L10 NiFe [P4/mmm], -0.5% uniaxial strain along [100] by PBE → density of states within about 0.2 eV of the Fermi level 0.629 states/eV per atom, mean Fermi velocity 4.534 10⁵ m/s, spin polarisation near the Fermi level -45.97 %, largest spin moment on one atom 2.650 μB, energy relative to the unstrained cell 0.331 meV/atom, uniaxial stress, positive in tension -1.575 GPa; vs measured: unstrained Fe0.5Ni0.5 (alloy, Fm-3m): ordered moment 2.6 μB (for Fe, neutron diffraction and magnetometry)
eta-Cu2In, cell parameters taken from Ni2In by PBEsol → density of states within about 0.2 eV of the Fermi level 0.171 states/eV per atom
MoReS2Te2 [P-6m2, hexagonal] by r²SCAN → density of states within about 0.2 eV of the Fermi level 0.435 states/eV per atom
WP [F-43m, cubic] by PBE → density of states within about 0.2 eV of the Fermi level 1.412 states/eV per atom, mean Fermi velocity 3.394 10⁵ m/s, energy relative to the WC type structure 996.9 meV/atom
TaWTe4, sheet, +1% biaxial strain in its plane by revPBE → density of states within about 0.2 eV of the Fermi level 0.630 states/eV per atom
CuIn [R-3m, rhombohedral], P = 15 GPa by PBE → density of states within about 0.2 eV of the Fermi level 0.338 states/eV per atom, mean Fermi velocity 11.92 10⁵ m/s
CuSbTe2 [R3m], at 4 GPa by WC (remark: doubtful: it relaxed to a cell whose proportions differ from the given one's by over 8%) → density of states within about 0.2 eV of the Fermi level 0.569 states/eV per atom, mean Fermi velocity 7.269 10⁵ m/s
TaWSe2Te2 [P3m1, trigonal] by r²SCAN → density of states within about 0.2 eV of the Fermi level 0.478 states/eV per atom
AgZn3 [P-6m2, hexagonal] by r²SCAN (remark: doubtful) → density of states within about 0.2 eV of the Fermi level 0.198 states/eV per atom, mean Fermi velocity 12.45 10⁵ m/s
fluorite-type PtSn2 [Fm-3m] by PBEsol → density of states within about 0.2 eV of the Fermi level 0.347 states/eV per atom, shear modulus (Hill average) 27.09 GPa, Young's modulus (Hill average) 74.90 GPa, elastic constant C11 150.3 GPa, elastic constant C12 84.10 GPa, elastic constant C44 23.70 GPa
NbWMoS6 [Cm], +3% biaxial strain in the (010) plane, other dimensions held by GFN1-xTB (tight binding) → density of states within about 0.2 eV of the Fermi level 0.644 states/eV per atom, energy relative to the unstrained cell 10.78 meV/atom, mean in-plane stress, positive in tension 3.071 GPa
Bi2RuFeO6 [R3, rhombohedral] by PBEsol → density of states within about 0.2 eV of the Fermi level 0.694 states/eV per atom, spin polarisation near the Fermi level 15.24 %, largest spin moment on one atom 3.598 μB
Ge, nanosheet by GFN1-xTB (tight binding) → density of states within about 0.2 eV of the Fermi level 0.112 states/eV per atom, mean in-plane Young's modulus of the sheet 48.55 N/m
TaMo2N3 [P-3m1, trigonal], P = 9 GPa by PBEsol → density of states within about 0.2 eV of the Fermi level 0.540 states/eV per atom
AuZn [P63/mmc] by LAK → density of states within about 0.2 eV of the Fermi level 0.239 states/eV per atom, mean Fermi velocity 11.02 10⁵ m/s
IrCuAl6 [P-6m2, hexagonal] by revPBE → density of states within about 0.2 eV of the Fermi level 0.340 states/eV per atom
hexagonal MoP, +2% (0001) biaxial strain by LAK → density of states within about 0.2 eV of the Fermi level 0.415 states/eV per atom, mean Fermi velocity 5.802 10⁵ m/s
MoGeSi [I4mm, tetragonal] by PBEsol → density of states within about 0.2 eV of the Fermi level 0.135 states/eV per atom
CsCl-type RuSi [Pm-3m, cubic], cell parameters taken from RuAl by PBEsol (remark: doubtful) → density of states within about 0.2 eV of the Fermi level 0.145 states/eV per atom
TaWAl6 [P4/mmm, tetragonal] by LDA → density of states within about 0.2 eV of the Fermi level 0.462 states/eV per atom
Mn3SnC [Pm-3m], +2% biaxial strain in the (001) plane by LDA → density of states within about 0.2 eV of the Fermi level 0.895 states/eV per atom, spin polarisation near the Fermi level -31.54 %, largest spin moment on one atom 1.085 μB; vs measured: unstrained Mn3SnC (cubic antiperovskite, Pm-3m): ordered moment 2.5 μB (for Mn, 6 K, neutron powder diffraction)
Hg3SiTe [Pmmm] by WC (remark: doubtful) → density of states within about 0.2 eV of the Fermi level 0.283 states/eV per atom
NaMnAs [P4/nmm, tetragonal] by AM05 (remark: not the ground state) → density of states within about 0.2 eV of the Fermi level 0.691 states/eV per atom, spin polarisation near the Fermi level -9.43 %, largest spin moment on one atom 1.952 μB; vs measured: ordered moment 4.01 μB (powder, for Mn, 14 K, neutron diffraction)
MnCo6Pt [P4/mmm, tetragonal] by r²SCAN (remark: doubtful) → density of states within about 0.2 eV of the Fermi level 0.990 states/eV per atom, spin polarisation near the Fermi level -46.19 %, largest spin moment on one atom 3.573 μB